MgPd4O8 in R-3m, +1.2% [11-20]/[1-100] shear strain; HSE06; strain energy per atom: -76.84 meV atom⁻¹; shear stress σ_s: -4.930 GPa
Ru2B3 in P6_3/mmc; WC; enthalpy of formation: -0.35 eV atom⁻¹
Xe (xenon) in P6_3/mmc, 6 GPa; DD-RSH-CAM; calculated band gap E_g: 9.29 eV; vs measured: Xe (solid, Fm-3m) at ambient pressure: band gap = 9.32 eV (4.2 K, exciton absorption series limit)
cubic CsPbCl3 in Pm-3m; PBEsol; cell volume per atom: 35.3 Å³ per atom; vs measured: volume = 35.22 Å³/atom (diffraction)
Mn2NiPdAl4 in Pmmm, biaxial ε_∥ = +1.5%, (001) plane; PBEsol; largest Mn–ligand distance in the first coordination shell: 3.251 angstrom; (001) out-of-plane strain: -1.238 %
InAl3As3Sb in Amm2; AK13; hole conductivity effective mass (directional harmonic mean): 0.286 mₑ
CoIr2In3 in P-3m1, on the lattice of CoNi2In3; HSEsol; near-Fermi-level density of states (DOS, window half-width ≈ 0.2 eV): 0.279 states/eV per atom; near-E_F spin polarization: 32.46 %; maximum atom-resolved spin moment: 1.692 μ_B
Fe2Pd7 in P-31m; OFR2; near-Fermi-level density of states (DOS, window half-width ≈ 0.2 eV): 0.824 states/eV per atom; near-E_F spin polarization: -55.04 %; maximum atom-resolved spin moment: 3.221 μ_B
Al4B2N4AsP in Cm; r²SCAN+D3(BJ)-ATM; static ε_r: 10.4
Pb3SnHgSe5 in R3m; HSE06; theoretical density: 8.032 g cm⁻³; average distance from each atom to its closest neighbor: 3.000 angstrom; lattice parameter a: 4.293 angstrom; unit-cell edge length c: 51.91 angstrom; avg. NN distance at the Se site (6 neighbors): 3.024 angstrom
Co4RuSi5 in P4/m; SevenNet-l3i5 (machine-learned potential) (remark: doubtful: it relaxed to a cell whose proportions differ from the given one's by over 8%); bulk modulus B_0: 172 GPa
AuBiO2 in P6_3/mmc; rSCAN (remark: doubtful: it includes the strain energy of another functional's geometry); enthalpy of formation: -0.70 eV atom⁻¹